r²SCAN+rVV10 run on Sr2FeMoSe6 (Fm-3m) (remark: doubtful: it includes the strain energy of another functional's geometry) finished: formation energy = -0.88 eV per atom
RS-DDH run on Pb2Sn3O8 (C2/m), cell parameters taken from Ca2Sn3O8 finished: computed band gap = 3.43 eV
PBEsol run on MgTiTe2 (P63/mmc), on the lattice of MgZrTe2 finished: elastic constant C44 = 34.75 GPa, Poisson's ratio (Hill average) = 0.252, longitudinal speed of sound in a polycrystal = 4.069 km/s, transverse speed of sound in a polycrystal = 2.344 km/s, elastic Debye temperature = 266.3 K
r²SCAN run on R-phase NiTi (P-3), -0.5% uniaxial deformation along [0001] finished: volume = 13.3 Å³ per atom [measured: unstrained NiTi (P-3): volume 13.66 Å³/atom (diffraction)]
r²SCAN run on Y4Hf2As5P (Cm), -1.2% uniaxial deformation along [010] finished: longest distance from Y to its first shell of neighbours = 2.893 Å, mean transverse strain = 0.310 %
PET-OMAD-S (machine-learned potential) run on HfO2 (Pa-3) finished: volume = 11.2 Å³ per atom [measured: HfO2 (P21/c): volume 11.53 Å³/atom (diffraction)]
r²SCAN run on In2BAs3 (I4/mmm) (remark: doubtful) finished: density of states within about 0.2 eV of the Fermi level = 0.526 states/eV per atom
LDA run on VSn2S2Te2Se2 (C2/m) finished: net magnetic moment = 0.09 μB per atom
HSE03 run on Ti4W5 (P-3m1), under biaxial strain of +1% in the (10-10) plane finished: volume = 16.2 Å³ per atom
r²SCAN run on Ta4FeP (P4/mcc), +2.4% biaxial strain in the (001) plane, other dimensions held finished: density of states within about 0.4 eV of the Fermi level = 0.766 states/eV per atom, energy relative to the unstrained cell = 29.36 meV/atom, mean in-plane stress, positive in tension = 11.89 GPa
r²SCAN run on IrIn2 (Fm-3m), cell parameters taken from IrPb2 finished: bulk modulus = 52 GPa
r²SCAN-L run on Fe6InSi (P-6m2) finished: density of states within about 0.2 eV of the Fermi level = 0.609 states/eV per atom, spin polarisation near the Fermi level = -24.87 %, largest spin moment on one atom = 2.362 μB
PBEsol run on hexagonal Mn5Ge3 (P63/mcm), -1.2% biaxial strain in the (0001) plane finished: lattice constant a = 6.939 Å, lattice constant c = 4.905 Å, density = 8.000 g/cm³, mean distance to the nearest neighbour = 2.408 Å, shortest distance from Mn to its first shell of neighbours = 2.394 Å, longest distance from Mn to its first shell of neighbours = 2.976 Å [measured: unstrained Mn5Ge3 (hexagonal D8_8, P63/mcm): a = 7.18 Å (300 K)]
rVV10 run on C3H12InN (R3m), under an applied pressure of 3 GPa finished: volume = 8.5 Å³ per atom
PBEsol run on Ba3NiO4 (R-3c), -0.5% biaxial strain in the (0001) plane finished: largest spin moment on one atom = 1.242 μB, energy relative to the unstrained cell = 0.576 meV/atom, mean in-plane stress, positive in tension = -0.898 GPa
SCAN run on LiSnCl3 (Pm) finished: formation energy = -1.48 eV per atom
r²SCAN run on WP (Fm-3m) finished: density of states within about 0.2 eV of the Fermi level = 0.975 states/eV per atom, mean Fermi velocity = 5.832 10⁵ m/s, energy relative to the Pnma structure = 827.3 meV/atom
rVV10 run on KTl2TaSe4 (I-42m) (remark: doubtful: it includes the strain energy of another functional's geometry) finished: formation energy = -0.75 eV per atom
r²SCAN run on Ti5Ru3 (Im-3m) finished: formation energy = -0.60 eV per atom
LDA run on Ti3MoRu3Co (P4mm) (remark: doubtful) finished: lowest optical phonon at the zone centre (negative if imaginary) = 77.74 cm⁻¹
PBEsol run on CuAl2AsSe2 (I-4m2) finished: mean electron effective mass = 0.13 electron masses
HSE06 run on TaTi5C4 (P3m1) finished: density of states within about 0.2 eV of the Fermi level = 0.215 states/eV per atom, spin polarisation near the Fermi level = 4.08 %, largest spin moment on one atom = 0.339 μB
r²SCAN run on PtNi7 (P-6m2), under biaxial strain of +2.4% in the (0001) plane (remark: doubtful) finished: energy relative to the unstrained cell = 12.61 meV/atom
SevenNet-l3i5 (machine-learned potential) run on PbSn4Se5 (C2/m), +1.2% biaxial strain in the (001) plane finished: energy relative to the unstrained cell = 1.902 meV/atom, mean in-plane stress, positive in tension = 0.898 GPa
PBEsol run on PbSeS (P4/mbm) finished: density of states within about 0.4 eV of the Fermi level = 0.086 states/eV per atom
PBEsol run on V3Se4 (P-1), -1.5% uniaxial deformation along [001] finished: volume = 16.9 Å³ per atom [measured: unstrained V3Se4 (C2/m): volume 18.24 Å³/atom (diffraction)]
PBEsol run on BaLuP2O8 (P-3m1), under biaxial strain of +1% in the (0001) plane finished: density of states within about 0.4 eV of the Fermi level = 0.779 states/eV per atom, energy relative to the unstrained cell = 1.451 meV/atom, mean in-plane stress, positive in tension = 1.456 GPa
TM run on Sc2TiN3 (P-3m1) (remark: doubtful: it includes the strain energy of another functional's geometry) finished: formation energy = -1.97 eV per atom
PBEsol+U run on AuCu3-type GdSn3 (remark: not the ground state) finished: density of states within about 0.2 eV of the Fermi level = 0.573 states/eV per atom, mean Fermi velocity = 7.090 10⁵ m/s, largest spin moment on one atom = 7.105 μB
r²SCAN run on KNaLiAu3P2 (R3m) finished: lattice constant a = 5.824 Å, lattice constant c = 18.24 Å, density = 6.710 g/cm³, mean distance to the nearest neighbour = 2.616 Å
LAK run on Cs2AgBr7 (I4/mmm) (remark: doubtful) finished: hole mass (harmonic mean over directions) = 0.460 m_e
rev-vdW-DF2 run on VSeS (Pm), spins alternating (001) planes finished: volume = 18.1 Å³ per atom